In2GaAlSe6 (R3) / MACE-MPA-0 (machine-learned potential) / bulk modulus K 61 GPa
V2HF (P-4m2, #115) / MACE-MPA-0 (machine-learned potential) (remark: doubtful: it relaxed to a cell whose proportions differ from the given one's by over 8%) / bulk modulus K 104 GPa
WMoS2Te2 (P-6m2, #187) / LDA / bulk modulus K 54 GPa
TaNb5N6 (Cm) / PET-MAD-S 1.6 (machine-learned potential) / bulk modulus K 291 GPa
GeHfO4 (Cmmm) / revPBE / bulk modulus K 190 GPa; vs expt.: GeHfO4 (I41/a): bulk modulus = 242 GPa (high-pressure angle-dispersive powder X-ray diffraction)
hexagonal CdS / PBEsol / bulk modulus K 62 GPa; vs expt.: bulk modulus = 62 GPa
TiTaMoAl9 (Fmm2, #42) / MACE-MPA-0 (machine-learned potential) / bulk modulus K 148 GPa
CdHgTe2 (P-4m2) / PET-OMat-S (machine-learned potential) / bulk modulus K 33 GPa
Hf2VCo (P4/mmm, #123) / MACE-MPA-0 (machine-learned potential) / bulk modulus K 121 GPa
ZrSiO4 (F-43m) / MACE-MPA-0+D3(BJ) (machine-learned potential) / bulk modulus K 100 GPa; vs expt.: ZrSiO4 (zircon, tetragonal, I41/amd): bulk modulus = 227 GPa (single crystal, high-pressure single-crystal XRD)
Na2TaNbO6 (R3, #146) / r²SCAN / bulk modulus K 131 GPa
LaLuO3 (P3m1, #156), on the lattice of LaScO3 / r²SCAN / bulk modulus K 173 GPa
AgPO3 (Fd-3m, #227) / PBEsol / bulk modulus K 224 GPa
Cu2InGaO4 (P-3m1) / BLYP / bulk modulus K 111 GPa
L12 LaPd3 / PET-OMat-S (machine-learned potential) / bulk modulus K 107 GPa
CdZn2SeTe2 (P3m1) / PBE / bulk modulus K 42 GPa
Al3PAs2 (I-4m2, #119), on the lattice of Ga3PAs2 / LDA / bulk modulus K 82 GPa
TlAu3O2 (P-3m1) / MACE-MPA-0 (machine-learned potential) (remark: doubtful: it relaxed to a cell whose proportions differ from the given one's by over 8%) / bulk modulus K 15 GPa
AgAuSn8 (C222, #21) / SevenNet-0 (machine-learned potential) (remark: doubtful: it relaxed to a cell whose proportions differ from the given one's by over 8%) / bulk modulus K 47 GPa
TiSnGe2O8 (Cmmm, #65) / SevenNet-0 (machine-learned potential) / bulk modulus K 190 GPa
MnFeNi6 (P4/mmm, #123) / MEAM (force field) / bulk modulus K 181 GPa
CdMn3Te4 (P-3m1, #164) / SevenNet-0 (machine-learned potential) (remark: not the ground state) / bulk modulus K 35 GPa
Hg2STe (P3m1, #156) / PBEsol / bulk modulus K 48 GPa
InAlSn4P2 (P-6m2) / SevenNet-0 (machine-learned potential) / bulk modulus K 38 GPa
SbGa3PAs3 (Pm, #6) / GFN1-xTB (tight binding) / bulk modulus K 66 GPa
Mn2Si5 (P4/mmm, #123) / MACE-MPA-0 (machine-learned potential) / bulk modulus K 149 GPa
Pb (Fm-3m) / WC / bulk modulus K 45 GPa; vs expt.: bulk modulus = 46 GPa (fcc)
Ca2ZnO3 (Immm, #71) / MACE-MPA-0 (machine-learned potential) / bulk modulus K 117 GPa
Cs2VPbI6 (Fm-3m, #225) / PET-OMat-S (machine-learned potential) / bulk modulus K 18 GPa
Mg4CdZnO6 (P2/m, #10) / SevenNet-0+D3(BJ) (machine-learned potential) / bulk modulus K 151 GPa
rock-salt ScC (Fm-3m) / PET-MAD-S 1.6 (machine-learned potential) / bulk modulus K 159 GPa
CdZnTe2 (P-4m2) / PBE / bulk modulus K 39 GPa